GGA-PBEsol predicts that the Hf-Ni-Al compound HfNiAl [P-62m] has a density of states within about 0.2 eV of the Fermi level of 0.425 states/eV per atom.
Experimentally, MgF2 (P42/mnm) at ambient pressure has a volume of 10.73 Å³/atom (diffraction). MACE-MPA-0 (machine-learned potential) predicts that fluorite-type MgF2 [Fm-3m] (at 8 GPa) has a volume of 9.5 Å³ per atom.
SevenNet-0+D3(BJ) (machine-learned potential) predicts that ScGaAlInO6 [R3] (-0.75% uniaxial strain along [0001]) (remark: without LO-TO splitting) has a highest zone-center phonon of 658 cm⁻¹.
GGA-PBE predicts that CoNa5O2S [P4/mmm] (-1.5% (001) biaxial strain, out-of-plane dimension fixed) has a lowest optical phonon at the zone centre (negative if imaginary) of 81.66 cm⁻¹.
In experiments on unstrained GeO4Zr (I41/a), the highest zone-centre phonon is 802 cm⁻¹ (powder, Raman spectroscopy). DFT-LDA predicts that GeO4Zr [I-4m2] (+1.5% (110) biaxial strain) (remark: without LO-TO splitting) has a highest zone-center phonon of 735 cm⁻¹.
rSCAN gives the Co-Ni-Cu compound CoNiCu2 [P3m1] (remark: doubtful: it includes the strain energy of another functional's geometry) a formation energy of 0.06 eV per atom.
GGA-PBE gives magnesium tin zinc oxide (MgSnZn2O4) [C2/m] (under 4 GPa pressure) a volume of 11.7 Å³ per atom.
MACE-MPA-0 (machine-learned potential) predicts that zirconium vanadium silicide (ZrVSi4) [P2] has a lowest optical phonon at the zone centre (negative if imaginary) of 128.7 cm⁻¹.
MACE-MPA-0 (machine-learned potential) gives GeSi9W5 [Fmm2] a shear modulus (Hill average) of 193.7 GPa and a Young's modulus (Hill average) of 477.5 GPa.
GGA-PBEsol gives ScInYGaN4 [P2/m] a lattice constant a of 5.646 Å, a lattice constant b of 3.207 Å, a lattice constant c of 5.666 Å, a density of 6.444 g/cm³, a mean distance to the nearest neighbour of 2.211 Å and a β of the conventional cell of 109.9 °.
As measured, PdTe (P63/mmc) has a volume of 21.17 Å³/atom (diffraction). WC gives kotulskite (PdTe) [P63/mmc] a volume of 21.1 Å³ per atom.
PET-MAD-S 1.6 (machine-learned potential) gives potassium copper arsenide (K2CuAs) [Cmcm] a volume of 27.7 Å³ per atom.
When PdTe2 (P-3m1) at ambient pressure is measured, the volume is 23.90 Å³/atom (113 K, diffraction). r²SCAN gives CdI2-type PdTe2 (under 6 GPa pressure) a volume of 23.0 Å³ per atom.
GGA-PBEsol gives a two-dimensional crystal of gallium sulfide (GaS) an electron affinity of 3.80 eV.
GGA-PBE predicts that antiperovskite Cr3GaN (uniaxially strained by +1.5% along [111]) has a volume of 11.2 Å³ per atom.
GGA-PBE predicts that yttrium indium aluminum nitride (YInAlN3) [I4mm] (with the lattice vectors of YInGaN3) has a mean distance to the nearest neighbour of 2.104 Å and a mean distance from the Al site to its 6 nearest neighbours of 2.275 Å.